Q: What does DFT (PBE) give for monoclinic ordered Mg0.25Zn0.75O (space group #8)?
A: The formation enthalpy is -1.7 eV per atom.

Task: estimate the SevenNet-l3i5 (machine-learned potential) result for cubic ordered CaTe0.75Se0.25 (space group #221).
Answer: formation enthalpy -1.7 eV per atom

Q: What does DFT (LDA) give for tetragonal scandium tantalum oxide ScTaO4 (space group #119) (remark: doubtful)?
A: The CBM effective mass is 0.47 m_e.

Task: estimate the hybrid DFT (HSE06) result for Bi2FeAlO6 (space group R3) (remark: not the ground state).
Answer: net magnetization 0.5 Bohr magnetons per atom

Task: estimate the DFT (PBEsol) result for a 2D form of niobium sulfide NbS2 (on the lattice of NbSe2).
Answer: electron work function 5.4 eV

When LiNbO3 (R3c) is measured, the volume is 10.55 Å³/atom (diffraction).
Q: What does SevenNet-0+D3(BJ) (machine-learned potential) give for ferroelectric LiNbO3?
A: The average volume per atom is 11 Å3/atom.

Q: What does PET-OMat-S (machine-learned potential) give for trigonal magnesium cadmium zinc oxide Mg2CdZn3O6 (space group #156)?
A: The average volume per atom is 11 Å3/atom.

Task: estimate the RPBE result for rhombohedral Li7SbO6 (space group #146) (+3.6% shear strain between [1-100] and [11-20]) (remark: doubtful).
Answer: harmonic mean of the directional hole effective masses 4.445 m_e

Task: estimate the DFT (LDA) result for SeMoO6 (space group P4/mmm) (at 7.5 GPa).
Answer: D(E) averaged from about 0.2 eV below to about 0.2 eV above EF 0.505 states/eV per atom

Q: What does PET-OMat-S (machine-learned potential) give for rhombohedral chromium platinum silicide CrPt3Si4 (space group #146)?
A: The bulk modulus K is 187 GPa.

Experimentally, unstrained HfN (Fm-3m) has a C44 of 150 GPa (295 K, neutron scattering). Experimentally, unstrained HfN (NaCl type, Fm-3m) has a Debye temperature of 291 K (298 K, diffraction, X-ray Debye-Waller factors). Experimentally, unstrained HfN (cubic, Fm-3m) has a Poisson's ratio of 0.25.
Task: estimate the DFT (PBE) result for cubic hafnium nitride HfN (space group #225) (on the lattice of InN).
Answer: elastic tensor component C44 94.08 GPa, Poisson's ratio (Voigt–Reuss–Hill average) 0.225, longitudinal acoustic velocity (polycrystalline average) 4.904 km s⁻¹, isotropic aggregate VS 2.922 km s⁻¹ and Debye temperature derived from elastic moduli 406.6 K

Q: What does DFT (PBE) give for AuAsSSe (space group R3m) (at 3 GPa)?
A: The calculated bandgap is 0.4 eV.

Task: estimate the DFT (PBEsol) result for hexagonal TiReS2Se2 (space group #187) (remark: doubtful: it includes the strain energy of another functional's geometry).
Answer: formation enthalpy -0.7 eV per atom

Q: What does DFT (PBE) give for hexagonal Nb-Mo-Co compound NbMoCo6 (space group #187) (-1.2% uniaxial strain along [11-20])?
A: The average volume per atom is 12 Å3/atom.

Task: estimate the vdW-DF-cx result for C11b NbSi2 (space group I4/mmm).
Answer: D(E) averaged from about 0.2 eV below to about 0.2 eV above EF 0.317 states/eV per atom and Fermi-surface average of vF 6.642 10⁵ m/s

Q: What does DFT (r2SCAN) give for AuSb2 (space group Pa-3) (remark: without LO-TO splitting)?
A: The highest phonon wavenumber at q = 0 (without LO–TO splitting) is 161 cm-1.

Q: What does SevenNet-0 (machine-learned potential) give for orthorhombic ordered Si0.5Ge0.5 (space group #44)?
A: The formation enthalpy is 0.0 eV per atom.

Q: What does DFT (LDA) give for monoclinic Ru-Rh-Al compound RuRhAl2 (space group #10) (P4/mmm order) (remark: doubtful)?
A: The D(E) averaged from about 0.4 eV below to about 0.4 eV above EF is 0.402 states/eV per atom.

Task: estimate the DFT (PBE) result for HfVO4 (space group Pmc21) (-0.5% uniaxial strain along [001]).
Answer: D(E) averaged from about 0.4 eV below to about 0.4 eV above EF 0.189 states/eV per atom, spin polarisation of the electronic states near the Fermi level 82.94 % and maximum site-projected spin moment 1.131 μB

Task: estimate the DFT (PBEsol) result for CuCo5S8 (space group F-43m) (-0.5% biaxial strain in the (111) plane).
Answer: average volume per atom 14 Å3/atom

Task: estimate the MACE-MPA-0 (machine-learned potential) result for monoclinic TiSiO4 (space group #5) (remark: without LO-TO splitting).
Answer: highest phonon wavenumber at q = 0 (without LO–TO splitting) 1099 cm-1

Q: What does TPSS give for trigonal ordered Cd0.5Zn0.5Se (space group #156)?
A: The harmonic mean of the directional hole effective masses is 0.261 m_e.

Task: estimate the DFT (r2SCAN) result for a 2D form of H2MnO2.
Answer: net magnetization 1.0 Bohr magnetons per atom

Task: estimate the DFT (r2SCAN) result for zinc blende Sn0.5Ge0.5.
Answer: average volume per atom 29 Å3/atom